Calculated properties

ordered AlAs₀.₅Sb₀.₅ (Cm) by DFT-PBE → calculated band-gap energy 0.38 eV
Ga₃AsSb₂ (Imm2), under +3.6% shear between [010] and [001] by DFT-PBEsol (remark: doubtful: the gap is so narrow that the bands may be crossed or inverted) → calculated band-gap energy 0.06 eV
triclinic CaGe₂O₅ by HSE06@PBE → calculated band-gap energy 4.13 eV
SnMoSe4 (P-3m1) by PBE+D3(BJ) → calculated band-gap energy 0.00 eV
LiNbF₆ (lithium niobium fluoride) (R-3) by PW91 → calculated band-gap energy 5.30 eV
cubic SrTiO3 (Pm-3m) by AM05 → calculated band-gap energy 1.82 eV; vs lab value: band gap = 3.2 eV (powder, photoelectrochemical photocurrent spectrum)
HfSnS2Se2 (Pm), at 3 GPa by r²SCAN+rVV10 → calculated band-gap energy 0.00 eV
ordered Hf₀.₅Ti₀.₅Se₂ (P2₁/m) by HSEsol (remark: doubtful: the step to a band edge, which was taken from another method's bands, may not hold here) → calculated band-gap energy 0.80 eV
1T-HfSe2 (P-3m1), -0.5% uniaxial strain along [11-20] by GW (G0W0 from PBE) → calculated band-gap energy 0.89 eV; vs lab value: HfSe2 (P-3m1): band gap = 1.13 eV (n-type)
KSbS₂ (R-3m), lattice fixed to that of KYS₂ by DFT-r2SCAN → calculated band-gap energy 1.18 eV; vs lab value: unstrained KSbS2 (C2/c): band gap = 1.67 eV (polycrystal, 300 K, database entry flagged as not calculated)
ZrVS4 (P-6m2), on the lattice of ZrMoS4 by HSE03 → calculated band-gap energy 0.00 eV
CdSn₃O₄ (cadmium tin oxide) (Pm-3m), lattice fixed to that of CdNi₃O₄ by revPBE → calculated band-gap energy 0.00 eV
ordered MoSe₀.₅S₁.₅, sheet, under an in-plane biaxial strain of +1.6% by DFT (LDA) → calculated band-gap energy 1.52 eV
SnSi₆C₇ (I-4m2), (001)-plane biaxial strain: +2%, cell clamped out of plane by GFN1-xTB (tight binding) → calculated band-gap energy 1.89 eV
intermetallic LiPdCd₂ (Fm-3m), under an applied pressure of 5 GPa by DFT-PBEsol → calculated band-gap energy 0.00 eV
VWN₂ (vanadium tungsten nitride) (Pmm2), under biaxial strain of +0.8% in the (001) plane by DFT-PBEsol → calculated band-gap energy 0.00 eV
InAl₆P₅As₂ (Imm2) by HSEsol → calculated band-gap energy 1.82 eV
ordered Sc₀.₅Al₀.₅N (R-3m) by DFT-PBE → calculated band-gap energy 0.49 eV
4H-SiC, (0001)-plane biaxial strain: +4.5%, cell clamped out of plane by DFT-PBE → calculated band-gap energy 1.90 eV; vs lab value: unstrained SiC (4H, P63mc): band gap = 3.28 eV (300 K)
CrWN₂ (chromium tungsten nitride) (P4/mmm) by DFT-PBEsol → calculated band-gap energy 0.00 eV
SiO₂ (Fd-3m), under an applied pressure of 1.5 GPa by GW (G0W0 from PBE) → calculated band-gap energy 8.48 eV; vs lab value: SiO2 (quartz, P3121) at ambient pressure: band gap = 9.0 eV (approximate)
hexagonal close-packed Re by WC → calculated band-gap energy 0.00 eV; vs lab value: band gap = 0 eV (a metal, no gap)
MoWS2Se2 (P-6m2), +1.5% biaxial strain in the (0001) plane, other dimensions held by GW (G0W0 from PBE) (remark: doubtful) → calculated band-gap energy 1.02 eV; vs lab value: MoWS2Se2 (alloy, P63/mmc): optical gap = 1.74 eV (nanostructure, UV-Vis absorbance)
InGa₂P₃ (indium gallium phosphide) (P3m1), under uniaxial strain of -2% in the [0001] direction by PW91 → calculated band-gap energy 1.04 eV
Sn₂Ge₂SeTe₃ (Cm), under uniaxial strain of -2% in the [001] direction by HSE06@PBE → calculated band-gap energy 0.48 eV
InVO₃ (indium vanadium oxide) (R3c) by revPBE → calculated band-gap energy 0.00 eV
BiSb₃Se₄Te₂ (Pm), under biaxial strain of +2.4% in the (001) plane by HSE06@PBE → calculated band-gap energy 0.56 eV
As2GaAlN4 (P3m1), on the lattice of In2GaAlN4 by HSEsol → calculated band-gap energy 0.00 eV
GaAl2N2Sb (P21) by HSE06@PBE → calculated band-gap energy 1.17 eV
ordered In₀.₅Ga₀.₅Se, sheet, lattice fixed to that of InGaS₂ by DFT-PBE → calculated band-gap energy 1.66 eV
ZnWO4 (P2/c), +1% biaxial strain in the (001) plane by DFT-PBE → calculated band-gap energy 2.83 eV
H₂ZrTeO₆ (R-3) by DFT-PBEsol → calculated band-gap energy 2.76 eV